First-principles data

We ran GGA-PBE on NbWRh3Co3 (space group P-4m2) and found that its volumetric mass density is 11.93 g/cm^3, its nearest-neighbor distance averaged over all atoms is 2.606 Å, its lattice parameter along the a axis is 3.748 Å, its lattice constant c is 7.551 Å and its average Nb-site bond length (12 nearest neighbors) is 2.701 Å. We ran GGA-PBEsol on orthorhombic CoMnCS (space group Pmn2₁, orthorhombic) and found that its volumetric mass density is 6.199 g/cm^3, its nearest-neighbor distance averaged over all atoms is 1.979 Å, its lattice parameter along the a axis is 3.042 Å, its cell parameter along the b axis is 6.338 Å, its lattice constant c is 4.389 Å and its average S-site bond length (7 nearest neighbors) is 2.442 Å. When Au2CuSn (space group P21/m) is calculated with GGA-PBEsol, the volumetric mass density is 13.81 g/cm^3, the nearest-neighbor distance averaged over all atoms is 2.708 Å, the lattice parameter along the a axis is 5.275 Å, the cell parameter along the b axis is 4.495 Å, the lattice constant c is 5.867 Å and the angle between the a and c axes of the conventional cell is 95.15 °. We ran GGA-PBEsol on trigonal PbHgSSe (space group P3m1, trigonal) and found that its volumetric mass density is 6.938 g/cm^3, its nearest-neighbor distance averaged over all atoms is 2.666 Å, its lattice parameter along the a axis is 4.200 Å, its lattice constant c is 8.129 Å and its average Pb-site bond length (4 nearest neighbors) is 2.929 Å. When orthorhombic Fe3B (space group Pnma) is calculated with r²SCAN, the volumetric mass density is 7.442 g/cm^3, the nearest-neighbor distance averaged over all atoms is 2.102 Å, the lattice parameter along the a axis is 5.492 Å, the cell parameter along the b axis is 6.701 Å, the lattice constant c is 4.326 Å and the average Fe-site bond length (2 nearest neighbors) is 2.119 Å. In experiments on it, a = 5.43, b = 6.66, c = 4.45 Å (polycrystal, X-ray and electron diffraction, on the paper's own axes). In experiments on Fe3B (tetragonal, I-4), the density is 7.3 g/cm³. We ran GGA-PBEsol on tetragonal MgInCH (space group P4/mmm, tetragonal) and found that its volumetric mass density is 5.032 g/cm^3, its nearest-neighbor distance averaged over all atoms is 2.196 Å, its lattice parameter along the a axis is 3.381 Å, its lattice constant c is 4.391 Å and its average In-site bond length (6 nearest neighbors) is 2.326 Å. We ran PBE+D3(BJ) on HfPtS2Se2 (space group P2/m) and found that its volumetric mass density is 7.686 g/cm^3, its nearest-neighbor distance averaged over all atoms is 2.492 Å, its lattice parameter along the a axis is 5.883 Å, its cell parameter along the b axis is 3.667 Å, its lattice constant c is 5.992 Å and its angle between the a and c axes of the conventional cell is 95.45 °. When cubic ScSe (space group F4̄3m, cubic) is calculated with PBE+D3(BJ), the volumetric mass density is 3.855 g/cm^3, the nearest-neighbor distance averaged over all atoms is 2.588 Å, the lattice parameter along the a axis is 5.977 Å and the minimum distance from Sc to any other atom is 2.588 Å. We ran GGA-PBEsol on SrCaFeTaO6 (space group F-43m) and found that its volumetric mass density is 6.286 g/cm^3, its nearest-neighbor distance averaged over all atoms is 2.129 Å, its lattice parameter along the a axis is 7.865 Å and its average Ta-site bond length (6 nearest neighbors) is 1.967 Å. We ran GGA-PBE on WN (space group F-43m) (at 8 GPa) and found that its volumetric mass density is 13.35 g/cm^3, its nearest-neighbor distance averaged over all atoms is 1.999 Å and its minimum distance from W to any other atom is 1.999 Å. Experiment gives WN (phase not stated) at ambient pressure a density of 15940 kg/m³, or 15.94 g/cm³. We ran GGA-PBE on cubic Na₂S (biaxially strained by +0.5% in the (001) plane) and found that its volumetric mass density is 1.824 g/cm^3, its nearest-neighbor distance averaged over all atoms is 2.847 Å, its d_min(Na–first shell) is 2.847 Å, its largest Na–ligand distance in the first coordination shell is 2.847 Å and its ε⊥ (normal to the (001) plane) is -0.288 %. When unstrained Na2S (Fm-3m) is measured, the density is 1.85 g/cm³ (288 to 298 K). We ran GGA-PBEsol on monoclinic CoAuNi₂Ge₄ (space group Pm, monoclinic) and found that its volumetric mass density is 9.728 g/cm^3, its nearest-neighbor distance averaged over all atoms is 2.360 Å, its lattice parameter along the a axis is 5.438 Å, its cell parameter along the b axis is 3.520 Å, its lattice constant c is 5.919 Å and its angle between the a and c axes of the conventional cell is 90.55 °. When alpha-CsSnI₃ (uniaxially strained by +1% along [001]) is calculated with r²SCAN, the volumetric mass density is 4.282 g/cm^3, the nearest-neighbor distance averaged over all atoms is 3.383 Å, the d_min(Sn–first shell) is 3.118 Å, the largest Sn–ligand distance in the first coordination shell is 3.153 Å and the mean strain normal to the load axis is -0.114 %. We ran GGA-PBE on monoclinic TiMoNb₃Ru₅ (space group Pm, monoclinic) and found that its volumetric mass density is 9.936 g/cm^3, its nearest-neighbor distance averaged over all atoms is 2.630 Å, its lattice parameter along the a axis is 6.906 Å, its cell parameter along the b axis is 3.042 Å, its lattice constant c is 7.421 Å and its angle between the a and c axes of the conventional cell is 95.81 °. We ran GGA-PBE on rhombohedral RbLiNb₂O₆ (space group R32, rhombohedral) and found that its volumetric mass density is 4.891 g/cm^3, its nearest-neighbor distance averaged over all atoms is 2.126 Å, its lattice parameter along the a axis is 5.618 Å, its lattice constant c is 13.95 Å and its average Rb-site bond length (12 nearest neighbors) is 2.831 Å. We ran GGA-PBE on rhombohedral Mg₂SnSiO₆ (space group R3, rhombohedral) and found that its volumetric mass density is 4.702 g/cm^3, its nearest-neighbor distance averaged over all atoms is 1.898 Å, its lattice parameter along the a axis is 5.086 Å, its lattice constant c is 13.78 Å and its average Sn-site bond length (6 nearest neighbors) is 2.090 Å.